Simulation summary

monoclinic ordered Sn<sub>0.25</sub>Ge<sub>0.25</sub>Si<sub>0.5</sub>O<sub>2</sub> (C2/m, no. 12) by HSE06@PBE => calculated widest gap near the Fermi level 4.512 eV, calculated gap between filled and empty levels 4.512 eV
Na3AgS2 (Ibam), neutral S-on-Ag antisite, 24-atom cell, from the pure elements by DFT-PBE (remark: doubtful: it includes the strain energy of another functional's geometry) => defect formation energy 1.34 eV
tetragonal ordered InP<sub>0.5</sub>As<sub>0.5</sub> (P-4m2, no. 115) by DFT-PBE => lattice constant a 4.292 Å, lattice constant c 6.081 Å
rhombohedral NaBiSSe (R3m, no. 160), (11-20) slab, 8.3 Å thick layer by HSE06@PBE => calculated smallest direct gap 2.552 eV
hexagonal ordered Hf<sub>0.5</sub>Zr<sub>0.5</sub>N (P-6m2, no. 187), neutral nitrogen vacancy, 36-atom supercell, referenced to the pure elements by DFT-PBEsol => defect formation energy 3.68 eV
2H-WS2 (P63/mmc), neutral W-on-S antisite, 24-atom cell, S-rich by DFT (LDA) (remark: doubtful: it includes the strain energy of another functional's geometry) => defect formation energy 10.19 eV
CoPd5I2 (I4/mmm), sheet, 1 layer by DFT (LDA) => net moment 0.50 μB per atom
monoclinic In<sub>3</sub>Ga<sub>3</sub>P<sub>3</sub>SbAs<sub>2</sub> (Cm, no. 8) by DFT-PBE (remark: doubtful: it includes the strain energy of another functional's geometry) => energy of mixing from InGaPAs and InGaPSb in the P1 structure 17.54 meV/atom
rhombohedral InGaSbBi (R3m, no. 160), (11-20) slab, 6.8 Å thick layer by DFT-PBEsol => work function 4.45 eV
hexagonal ordered Sr<sub>0.5</sub>Ca<sub>0.5</sub>O (P-6m2, no. 187), (11-20) slab, 8.5 Å thick layer by PBE+D3(BJ) => ionization potential 2.34 eV
monoclinic NbSnS<sub>4</sub> (P2/m, no. 10), two-dimensional (2D) nanosheet, 2-layer-thick film by PBE+D3(BJ) => density of states within about 0.2 eV of the Fermi level 0.427 states/eV per atom
rhombohedral GST124, two-dimensional (2D) nanosheet, 2-layer-thick film by PBE+D2 => calculated smallest direct gap 0.423 eV
rock salt calcium oxide by rigid-ion Morse (force field) => volume 13.6 Å³ per atom [experiment: volume = 13.92 Å³/atom (300 K, diffraction)]
trigonal GeSb<sub>4</sub>Te<sub>4</sub> (P-3m1, no. 164), bismuth substitutional on antimony (6-fold site), 1 in every 16 substituted by DFT-PBE => substitution energy -0.23 eV
FeCo2Ni (P4/mmm) by DFT-PBEsol => density of states within about 0.4 eV of the Fermi level 0.982 states/eV per atom, spin polarisation near the Fermi level -42.04 %, shear modulus (Hill average) 106.8 GPa, Young's modulus (Hill average) 277.6 GPa, elastic constant C11 308.1 GPa, elastic constant C12 199.2 GPa
orthorhombic CoNiGeSi (Pmc2<sub>1</sub>, no. 26), (010) slab, 17.5 Å thick layer by DFT-PBEsol => mean distance to the nearest neighbour 2.271 Å, distance between the film's outermost nuclei 16.15 Å, shortest distance between two atoms 2.218 Å
GaSb (I-4m2) by PW91 => density of states within about 0.4 eV of the Fermi level 0.414 states/eV per atom
monoclinic Al<sub>3</sub>PAsSb (Cm, no. 8), (010) slab, 4.1 Å thick layer by DFT-PBEsol => ionization potential 5.57 eV
2H-SnS2 (P-3m1), sheet, 1 layer by HSE06@PBE => electron affinity 4.95 eV [experiment: SnS2 (P-3m1): electron affinity = 4.16 eV (single crystal, 300 K, slight surface contamination, possible band bending, XPS and IPES)]
monoclinic ordered GeS<sub>0.5</sub>Se<sub>1.5</sub> (C2, no. 5), boron substitutional on germanium (next to 2 S and 2 Se), 1 in every 12 substituted by DFT-PBE (remark: doubtful: the moment doesn't fit the electron count, so bands are partly filled on this k-mesh) => net spin moment of the cell 0.886 μB, largest spin moment on one atom 0.280 μB
face-centered cubic gold, (111) slab, 4.7 Å thick layer by PET-MAD-S 1.6 (machine-learned potential) => surface energy 0.84 J/m² [experiment: Au (fcc, Fm-3m): mean surface energy = 1.4 J/m²]
tetragonal YCuAsP (P4/nmm, no. 129), (100) slab, 5.7 Å thick layer by DFT-r2SCAN => density of states within about 0.2 eV of the Fermi level 0.537 states/eV per atom
zinc blende Si<sub>0.5</sub>Ge<sub>0.5</sub>, (110) slab, 3.9 Å slab, dangling bonds saturated with H by r²SCAN+rVV10 (remark: doubtful: it includes the strain energy of another functional's geometry) => surface energy relative to the bulk and H2 molecules 0.316 J/m²
monoclinic In<sub>6</sub>Se<sub>5</sub>S (Cm, no. 8), two-dimensional (2D) nanosheet, 2-layer-thick film by PBE0@PBE => calculated band gap 2.32 eV
FeCo3 (P4/mmm) by DFT-PBEsol => density of states within about 0.4 eV of the Fermi level 1.167 states/eV per atom, spin polarisation near the Fermi level -40.62 %, largest spin moment on one atom 2.418 μB
rhombohedral BiAlO<sub>3</sub>, (11-20) slab, 5.4 Å thick layer by PBE+D4 => electron affinity 2.01 eV
monoclinic In<sub>4</sub>AlGaAs<sub>6</sub> (Cm, no. 8), (010) slab, 12.6 Å thick layer by DFT-r2SCAN => electron affinity 4.01 eV
Bi<sub>5</sub>SbTe<sub>2</sub>Se<sub>7</sub>, two-dimensional (2D) nanosheet by DFT-HSE06 (remark: doubtful: it includes the strain energy of another functional's geometry) => energy of mixing from Bi5SbTe9 and Bi5SbSe9 as such sheets 23.64 meV/atom
tetragonal VMoCo<sub>2</sub>Si<sub>2</sub> (P-4m2, no. 115) by DFT-PBE => lattice constant a 3.876 Å, lattice constant c 5.487 Å
tetragonal Ca<sub>4</sub>PSbO (I4mm, no. 107) by DFT-PBE => calculated widest gap near the Fermi level 1.114 eV, calculated gap between filled and empty levels 1.114 eV
TiPtSi2 (Pmn21), (100) surface, 8.0 Å film by DFT-r2SCAN => work function 4.42 eV
tetragonal WRuN (P4/nmm, no. 129) by DFT-r2SCAN => volume 11.5 Å³ per atom